## Fe2CoSiN4 [#31]
DFT-r2SCAN results
volume: 10.7 Å3/atom

## ZnCu2NiLi2 [#12]
DFT-r2SCAN results
volume: 13.4 Å3/atom

## AlLi2F5 [#147]
DFT-r2SCAN results
volume: 9.3 Å3/atom

## Ba(OH)2·H2O [#26]
r2SCAN+rVV10 results
volume: 9.9 Å3/atom

## WNa2O4 [#227]
DFT-HSE06 results
volume: 13.7 Å3/atom
measured: volume 13.59 Å³/atom (298 K, diffraction)

## AlKS2 [#122]
HSEsol results
volume: 24.5 Å3/atom

## IrTeBr [#156]
r2SCAN+rVV10 results
volume: 25.4 Å3/atom

## PbTaO4 [I-42d]
r2SCAN+rVV10 results
volume: 14.0 Å3/atom

## Cr2P2O7 [C2/m]
DFT-r2SCAN results
volume: 11.7 Å3/atom
measured: Cr2P2O7 (C2/c): volume 11.83 Å³/atom (140 K, diffraction)

## BiLuO2Se [#11]
HSE06+D3 results
volume: 18.0 Å3/atom

## CrVO5P [#74]
r2SCAN+rVV10 results
volume: 10.9 Å3/atom

## Ti2SiO6 [#43]
r2SCAN+U results
volume: 11.3 Å3/atom

## SrK2P4O12 [#82]
DFT-r2SCAN results
volume: 14.8 Å3/atom
measured: volume 14.74 Å³/atom (296 K, diffraction)

## FeTe [#131]
DFT-r2SCAN results
volume: 29.1 Å3/atom
measured: FeTe (P63/mmc): volume 17.67 Å³/atom (diffraction)

## V8O [#136]
DFT-r2SCAN results
volume: 12.4 Å3/atom

## BaB2O4 [#14]
DFT-r2SCAN results
volume: 12.1 Å3/atom
measured: BaB2O4 (R3c): volume 13.84 Å³/atom (123 K, diffraction)

## Co4LaB4 [#86], spin polarization neglected
DFT-r2SCAN results
volume: 10.5 Å3/atom

## AgPbF4 [I4/mcm]
DFT-r2SCAN results
volume: 15.8 Å3/atom

## CoF3 [#15]
r2SCANh results
volume: 12.0 Å3/atom
measured: CoF3 (R-3c): volume 12.09 Å³/atom (diffraction)

## VFeCaO5 [#2]
DFT-r2SCAN results
volume: 12.2 Å3/atom

## TlSbSe2 [#2]
r2SCAN+rVV10 results
volume: 29.0 Å3/atom
measured: TlSbSe2 (Cmmm): volume 28.21 Å³/atom (diffraction)

## CoKO2 [#122]
r2SCAN+rVV10 results
volume: 14.3 Å3/atom
measured: CoKO2 (P4/nmm): volume 14.36 Å³/atom (diffraction)

## SnZr2O2Se4 [#164]
r2SCAN+rVV10 results
volume: 20.9 Å3/atom

## AgLi2P [#194]
DFT-HSE06 results
volume: 15.6 Å3/atom

## Cu3Mg3Y2Lu [#38]
DFT-r2SCAN results
volume: 20.9 Å3/atom

## bct5 Si [I4/mmm]
DFT-PBE results
volume: 17.6 Å3/atom
measured: Si (Fd-3m): volume 20.02 Å³/atom (diffraction)

## Ru2MnV [#225]
DFT-PBE results
volume: 13.5 Å3/atom

## InO2H2F [#9]
r2SCAN+rVV10 results
volume: 10.2 Å3/atom

## IrScYLi [#129]
DFT-r2SCAN results
volume: 19.1 Å3/atom

## ScMnCo2 [Fm-3m]
DFT-PBE results
volume: 13.3 Å3/atom

## CsHSO4 [P1]
DFT-r2SCAN results
volume: 16.3 Å3/atom
measured: CsHSO4 (P21/c): volume 16.34 Å³/atom (diffraction)

## CeTe2 [#129]
DFT-PBE results
volume: 31.2 Å3/atom